{"compound": "CaClI", "space_group": "C2/m", "system": "at 2 GPa", "method": "PBE0", "calculated minimum direct band gap [eV]": 6.128}
{"compound": "AlGa₂As₃", "space_group": "I4̄m2, tetragonal", "system": "(001) biaxial strain, ε = +2%", "method": "LDA", "calculated minimum direct band gap [eV]": 0.510}
{"compound": "KCl₂", "space_group": "I4/mmm, tetragonal", "method": "HSE06", "calculated minimum direct band gap [eV]": 4.411}
{"compound": "TiSi2O6", "space_group": "P-31m", "method": "PBEsol", "calculated minimum direct band gap [eV]": 2.530}
{"compound": "Ca5Se4Te", "space_group": "I4/m", "system": "-1% biaxial strain in the (001) plane", "method": "HSE06", "calculated minimum direct band gap [eV]": 3.320}
{"compound": "Y₂CN₂O₂", "space_group": "P3̄m1, trigonal", "system": "(0001) in-plane biaxial strain of +3%, no out-of-plane cell relaxation", "method": "PBEsol", "calculated minimum direct band gap [eV]": 3.768}
{"compound": "Cs2PbBrI3", "space_group": "Immm", "system": "+1.6% biaxial strain in the (001) plane", "method": "HSE06", "calculated minimum direct band gap [eV]": 2.553}
{"compound": "Al4PAs3", "space_group": "P-4m2", "system": "+2% biaxial strain in the (001) plane", "method": "PBEsol+D3(BJ)", "calculated minimum direct band gap [eV]": 1.082}
{"compound": "gamma-SeO₂", "method": "B3LYP", "calculated minimum direct band gap [eV]": 5.653}
{"compound": "AuAgSr₂O₄", "space_group": "C2/m, monoclinic", "system": "(100) in-plane biaxial strain of +1%, no out-of-plane cell relaxation", "method": "r2SCAN", "calculated minimum direct band gap [eV]": 1.129}
{"compound": "Rb2SnZn2Te4", "space_group": "C2/m", "method": "LDA", "calculated minimum direct band gap [eV]": 0.752}
{"compound": "ZrS2", "space_group": "C2/m", "method": "r2SCAN", "calculated minimum direct band gap [eV]": 1.459}
{"compound": "Zn₅BeSe₆", "space_group": "P3m1, trigonal", "method": "optB86b-vdW+U", "calculated minimum direct band gap [eV]": 1.739}
{"compound": "AgScSe2", "space_group": "R-3m", "method": "optB88-vdW", "calculated minimum direct band gap [eV]": 0.999}
{"compound": "Cu₂ThK₂S₄", "space_group": "C2/m, monoclinic", "system": "at a pressure of 3 GPa", "method": "r2SCAN", "calculated minimum direct band gap [eV]": 1.182, "experimental value": "Cu2ThK2S4 (C2/m) at ambient pressure: band gap 2.17 eV (optical measurement)"}
{"compound": "CaBeF4", "space_group": "I41/a", "system": "+5.4% shear strain between [110] and [001]", "method": "AM05", "calculated minimum direct band gap [eV]": 8.197}